DFT (LDA) run on monoclinic ordered Zr0.5Ti0.5O2 [P2/c] finished: calculated smallest direct gap = 2.791 eV [expt.: Zr0.5Ti0.5O2 (alloy, Pbcn): band gap 3.65 eV (diffuse reflectance at room temperature)]
GLLB-SC run on hexagonal CSiO4 [P6_3] finished: calculated smallest direct gap = 10.38 eV
DFT (LDA) run on silicon-I finished: calculated smallest direct gap = 2.510 eV [expt.: smallest direct gap 3.4 eV (298 K, at Γ)]
PBE0 run on In4Se3S [P3m1] finished: calculated smallest direct gap = 1.735 eV
DFT-r2SCAN run on cubic LaLuAl2O6 [Fm-3m], keeping the LaBiAl2O6 lattice finished: calculated smallest direct gap = 3.741 eV
GW (G0W0 from LDA) run on trigonal AlBN2 [P3m1] finished: calculated smallest direct gap = 6.724 eV
DFT-r2SCAN run on tetragonal Rb2Ca2AsSb [P4mm], +1.5% biaxial (001) strain at constant perpendicular cell length finished: calculated smallest direct gap = 1.984 eV
HSE06@PBE run on tetragonal calcium chloride finished: calculated smallest direct gap = 6.995 eV [expt.: CaCl2 (Pnnm): band gap 10.5 eV (single crystal, XPS and quantum yield)]
PBE0 run on cubic cadmium selenide [F-43m] finished: calculated smallest direct gap = 1.911 eV [expt.: band gap 1.7 eV (zincblende, 300 K)]
DFT-PBE run on trigonal barium antimonate (BaSb2O6) [P-31m] finished: calculated smallest direct gap = 3.138 eV
DFT-HSE06 run on tetragonal Pb2HfTiO6 [P4mm], ε_biax = +3% in the (001) plane finished: calculated smallest direct gap = 4.142 eV
HSE06@PBE run on wurtzite gallium(III) nitride [P6_3mc], uniaxial ε_[0001] = -1.5%, ε⊥ = 0 finished: calculated smallest direct gap = 3.312 eV [expt.: unstrained GaN (P63mc): band gap 3.34 eV]
HSE06@PBE run on rhombohedral ordered Mg0.5Cd0.5Se [R3m] finished: calculated smallest direct gap = 2.065 eV
DFT-HSE06 run on 3C-silicon carbide [F-43m] finished: calculated smallest direct gap = 5.699 eV [expt.: smallest direct gap 6.0 eV (cubic, 300 K)]
HSE06@PBE run on monoclinic H2CdGeO4 [Pm], -3% biaxial (001) strain at constant perpendicular cell length finished: calculated smallest direct gap = 3.628 eV
DFT (LDA) run on In2GaAlAs4 [R3m], on the lattice of In2GaAlP4 finished: calculated smallest direct gap = 0.269 eV